A free-standing 2D crystal of TaSe<sub>2</sub> (space group P6<sub>3</sub>/mmc, hexagonal) (1 layer) was studied in optB88-vdW, where its work function Φ equals 5.62 eV. Measurements on TaSe2 (P63/mmc) find a work function of 5.5 eV (film, 4 layers, in-situ ultraviolet photoemission).